[BLYP] Y2Ir4RhB4 (Fmmm), C substituting for B, 25% C (remark: doubtful: the average over energy may be far from the value at the Fermi level itself, and can even change the other way): DOS near E_F (about ±0.4 eV) = 0.353 states/eV per atom
[BEEF-vdW] La2NiY (P4mm), Pt_Ni defect, 1 in every 8 substituted: DOS near E_F (about ±0.4 eV) = 1.347 states/eV per atom
[PET-OMat-S (machine-learned potential)] AuGa3Ti4 (P4/mmm), In_Ga defect (site 2 of 2), 1 in every 12 substituted: substitution energy = 0.9 eV
[hybrid DFT (HSE06)] LaMgPd(10-10) surface (P-62m), t_film = 13.2 Å: WF = 2.7 eV
[DFT (LDA)] CuSb3Sn2 (Cc), Pb_Sn defect (site 2 of 2), 1 in every 12 substituted (remark: doubtful: it includes the strain energy of another functional's geometry): substitution energy = 0.4 eV
[MS0] W2N3 (Cm), neutral W interstitial, 30-atom cell, W-rich (remark: doubtful: it includes the strain energy of another functional's geometry): E_f = 2.6 eV
[HSE06+D3] Cl3LiZn (C2/m), two-dimensional crystal, 1 monolayer: cleaving energy = 0.2 J/m²
[MACE-MPA-0 (machine-learned potential)] Co3Pt3Ti2 (R-3m): Voigt–Reuss–Hill shear modulus = 124.0 GPa, aggregate Young's modulus Y (VRH) = 317.6 GPa, C11 = 433.9 GPa, C12 = 164.4 GPa, C13 = 135.5 GPa, C33 = 428.0 GPa
[DFT (PBEsol)] HfMn3Ta2, (110) thin film, about 9 Å thick, with iron in place of the outermost manganese: net magnetic moment μ = 0.2 μB per atom
[HISS] CsIrO4Rb2 (I-4m2) (remark: doubtful): calculated largest eigenvalue gap in the neighborhood of the Fermi level = 2.358 eV
[DFT (PBEsol)] AlInSe2(010) surface (P-1), t_film = 15.1 Å: average nearest-neighbor distance = 2.543 Å, slab thickness between the outermost nuclei = 13.50 Å, shortest interatomic distance d_min = 2.387 Å
[DFT (PBEsol)] Cd5S2Te4Zn (P1), Sb_Te defect (site 3 of 4), 1 in every 8 substituted: substitution energy = 1.4 eV
[HSEsol] AgSc4Zn (P4/mmm): calculated band gap = 0.0 eV
[hybrid DFT (HSE06)] double perovskite Ca2O6SbSc(010) surface, t_film = 8.5 Å: calculated E_g^dir = 3.947 eV
[TM] Ag5Au4In, (100) thin film, ~7 Å thick, indexed on the ordered crystal's axes, outermost Ag replaced by Li: WF = 3.6 eV
[r2SCAN+D3(BJ)] MoS4W (Cm), two-dimensional crystal, 1 monolayer: calculated E_g^dir = 1.856 eV [expt.: bulk MoS4W (alloy, P63/mmc): smallest direct gap = 1.85 eV (photoluminescence)]
[DFT (PBEsol)] TiV3(010) surface (Cmcm), t_film = 8.6 Å: DOS near E_F (about ±0.2 eV) = 1.631 states/eV per atom
[HSE06+D3(BJ)] Se2TaTe2Zr (P-3m1), Nb_Ta defect, 25% Nb doping: DOS near E_F (about ±0.4 eV) = 0.329 states/eV per atom
[DFT (PBEsol)] Al2Mg3Zn9(001) surface (Immm), t_film = 11.7 Å: DOS near E_F (about ±0.2 eV) = 0.322 states/eV per atom
[hybrid DFT (HSE06)] TiHf2NbO8 (P1), neutral Hf vacancy (site 1 of 2), 36-atom cell: total magnetization of the cell = 1 μB, largest on-site spin moment = 0.610 μB
[DFT (r2SCAN)] AsPdZr (P31m), Ti_Zr defect, 1 in every 9 substituted: DOS near E_F (about ±0.4 eV) = 0.596 states/eV per atom
[vdW-DF] GeMg8Si3 (Pm-3m): volume per atom = 22 A^3/atom
[DFT (r2SCAN)] Ag2Ga2Se3Te (C2), Sn_Ga defect, 1 in every 8 substituted: lattice parameter a = 12.94 Å, lattice parameter b = 6.080 Å, c = 6.166 Å, mean dopant–neighbour distance over the 4 closest atoms = 2.745 Å, volume change per atom = 2.303 %
[r2SCAN+D3(BJ)-ATM] Cs2IrClBr5 (I4mm), (100) surface, 14.7 Å film (remark: doubtful: it includes the strain energy of another functional's geometry): γ_surf = 0.2 J/m²